First-principles data

formula; symmetry; case; functional; remark; result; lab value
rhombohedral Al2Ga3P5; R3m; -; DFT-PBEsol; -; atomic volume 20.2 Å³/atom; -
monoclinic GaAl3O6; Cm; V_Al⁰ (site 1 of 3), 30-atom cell; DFT (r2SCAN); -; "total spin moment m_s of the cell 3 μB; highest spin moment of any atom 0.639 μB"; -
SnCN2H5IBr2; Pm; -; DFT (LDA); -; "average distance between I and its 5 nearest neighbours 2.863 Å; average distance between Br and its 5 nearest neighbours 2.962 Å"; -
orthorhombic IrTaSi (010) surface; Pnma; 7.6 Å film; DFT-PBE; -; "⟨d_NN⟩ 2.477 Å; geometric slab thickness excluding atomic radii 6.113 Å; closest atom–atom distance 2.352 Å"; -
tetragonal BaSrH4 (101) surface; P4/mmm; 7.1 Å film; DFT-PBEsol; -; electron affinity 2.40 eV; -
disilver oxide; -; (111) film, about 8 Å thick; DFT (LDA); -; electron affinity 4.79 eV; -
GeSi2N4; P21/m; (010) surface, 4.4 Å film; DFT-PBE; doubtful: it includes the strain energy of another functional's geometry; surface energy σ 2.51 J/m^2; -
orthorhombic Sc3GaN4; Pmmm; Sc_Ga⁰, 32-atom cell; hybrid DFT (HSE06); -; "theoretical largest spacing between adjacent energy levels near the Fermi level 1.399 eV; theoretical energy of the lowest unoccupied state relative to the highest occupied state 1.399 eV"; -
hexagonal lead monosulfide (10-10) surface; P6_3mc; 7.1 Å film; DFT (r2SCAN); doubtful: it includes the strain energy of another functional's geometry; surface energy σ 0.30 J/m^2; -
BeMgO2; P3m1; (11-20) surface, 7.6 Å film; DFT-PBEsol; -; theoretical band gap E_g 3.40 eV; -
tetragonal Cr2WNbN2; P4/nmm; -; DFT (r2SCAN); doubtful: it includes the strain energy of another functional's geometry; formation enthalpy -0.47 eV atom⁻¹; -
trigonal AlGaN2 (11-20) surface; P3m1; 6.3 Å film; revPBE; -; theoretical band gap E_g 2.41 eV; -
cubic NbPbO3; Pm-3m; -; DFT (r2SCAN); -; length of lattice vector a 4.057 Å; -
hexagonal Co2Fe (11-20) surface; P-6m2; 7.3 Å film; rev-vdW-DF2; -; vacuum work function 4.50 eV; -
hawleyite (cadmium monosulfide); -; -; DFT (r2SCAN); -; atomic volume 25.4 Å³/atom; volume 24.81 Å³/atom (diffraction)
monoclinic W4Se5Te3; Pm; W_Te⁰ (site 2 of 3), 24-atom cell; rev-vdW-DF2; -; "mean outward relaxation of the nearest neighbours around the defect -0.217 Å; greatest distance moved by any host atom 0.266 Å"; -
trigonal Ga6P5As; P3m1; H_i⁰, 48-atom cell, from the pure elements; SCAN; doubtful: it includes the strain energy of another functional's geometry; E_f 2.24 eV; -
scotlandite (lead sulphite); -; (010) slab, 8.0 Å film; DFT-PBEsol; -; electron affinity 3.46 eV; -
L12 Pt3Mn; Pm-3m; -; DFT (LDA); -; "length of lattice vector a 3.838 Å; calculated density 18.80 g/cc; ⟨d_NN⟩ 2.714 Å; closest atom–atom distance 2.714 Å"; a = 3.897 Å (diffraction)
Cu; Fm-3m; -; DFT-PBE; -; DOS near E_F (about ±0.4 eV) 0.280 states/eV per atom; -
CoRu; Cmcm; -; MACE-MPA-0 (machine-learned potential); -; formation enthalpy 0.15 eV atom⁻¹; -
hexagonal NbTaN2; P-6; -; DFT-PBEsol; -; DOS near E_F (about ±0.4 eV) 0.127 states/eV per atom; -
orthorhombic IrTiO4; Cmmm; H_i⁰, 24-atom cell; DFT-PBEsol; -; DOS near E_F (about ±0.4 eV) 0.318 states/eV per atom; -
orthorhombic AlIn2As2Sb; Imm2; -; SevenNet-l3i5 (machine-learned potential); without LO-TO splitting; highest-frequency Γ mode without LO–TO splitting 317 1/cm; -
tetragonal Hg5Se4Te (100) surface; I-4m2; 6.6 Å film; hybrid DFT (HSE06); -; theoretical band gap E_g 1.26 eV; -
monoclinic ZnCdMg2O4; Pm; -; PBE0@PBE; -; "theoretical largest spacing between adjacent energy levels near the Fermi level 3.390 eV; theoretical energy of the lowest unoccupied state relative to the highest occupied state 3.390 eV"; -
WCoCuAl; P4mm; (110) surface, 5.9 Å film; MACE-MPA-0 (machine-learned potential); -; surface energy σ 2.15 J/m^2; -
monoclinic GaInPAs; Pm; Si_As (site 2 of 3), 1 in 6; PET-MAD-S 1.6 (machine-learned potential); -; ΔE_sub 1.41 eV; -
rutile VO2; P42/mnm; -; DFT-PBE; -; magnetization M 0.33 μ_B/atom; -
tetragonal AlScN2 (110) surface; P4/mmm; 12.9 Å film; hybrid DFT (HSE06); -; theoretical band gap E_g 2.36 eV; -
MgO; Fm-3m; -; HSEsol; -; theoretical band gap E_g 6.07 eV; band gap 7.83 eV (rock salt)
trigonal TiSSe; P3m1; sheet, 3 layers; DFT (r2SCAN); -; theoretical band gap E_g 0.00 eV; -